First-principles data

ZrSiC2 (space group P63mc, No. 186), (10-10) facet, 8.5 Å thick / PET-OMat-S (machine-learned potential) / surface energy 0.91 J m-2
ScGaAlN3 (space group P3m1, No. 156) / PW91 / theoretical largest eigenvalue gap in the neighborhood of the Fermi level 2.596 eV / theoretical E_LUMO − E_HOMO 2.596 eV
KLaTi2O6 (space group Amm2), neutral K vacancy, 40-atom cell, from the pure elements / r2SCAN+D3(BJ)-ATM (remark: doubtful: it includes the strain energy of another functional's geometry) / ΔE_f 4.88 eV
PdNiSi2 (space group Pmn21, No. 31), (100) facet, 10.2 Å thick / DFT-PBEsol / ⟨d_NN⟩ 2.296 Å / film thickness measured between the outermost atomic centers 8.382 Å / shortest interatomic distance 2.201 Å
K5Cl3Br2 (space group C2/m, No. 12) / HSE06@PBE / theoretical smallest valence-to-conduction band gap at the same k-point 5.777 eV
TaVO5 (space group Pmc21, No. 26) / LDA+U / atomic volume 11.5 Å³/atom; vs lab value: TaVO5 (Pnma): volume 16.19 Å³/atom (diffraction)
Y2ScInAlN5 (space group Imm2, No. 44) / DFT-r2SCAN / mean interatomic distance between yttrium and its 6 nearest neighbouring atoms 2.361 Å
SnWS2Se2 (space group P-6m2) / rVV10 (remark: doubtful: the cell and its end members may not have kept one structure) / mixing enthalpy with respect to P-6m2 WSSe and P-6m2 SnSSe 112.8 meV/atom
Sr3Nb2TiO9 (space group P-3m1, No. 164) / DFT-PBE / average DOS within approximately ±0.4 eV of the Fermi level 0.217 states/eV per atom
L12 TiCo3 (space group Pm-3m, No. 221), molybdenum-on-titanium substitution (Mo_Ti), 1 out of 8 / DFT (LDA) / average DOS within approximately ±0.4 eV of the Fermi level 1.285 states/eV per atom / net μ_spin per cell 0.067 Bohr magnetons / maximum site-projected spin moment 0.004 Bohr magnetons
Li3AgH4F8 (space group R-3m, No. 166) / DFT-PBEsol / formation enthalpy -2.08 eV per atom
marcasite-type RuTe2 (space group Pnnm, No. 58), iron-on-ruthenium substitution (Fe_Ru), 1 out of 8 / DFT-PBE (remark: doubtful) / lattice parameter along the a axis 5.337 Å / b-axis length 6.440 Å / unit cell dimension c 4.043 Å / mean dopant-site bond length (CN = 6) 2.596 Å / ΔV_atom/V_atom -1.045 %
Si2CGe (space group P3m1, No. 156) / DFT (LDA) (remark: doubtful: it includes the strain energy of another functional's geometry) / formation enthalpy 0.32 eV per atom
CsK3 (space group P4/mmm, No. 123) / DFT-PBEsol / formation enthalpy 0.01 eV per atom
WMo2S6 (space group Cm, No. 8), 2D sheet, 1 layer thick / PBE+D3(BJ) / energy of cleavage 0.53 J m-2
Ti2CN (space group R-3m), neutral Ti vacancy, 28-atom cell, from the pure elements / DFT-PBEsol / ΔE_f 6.22 eV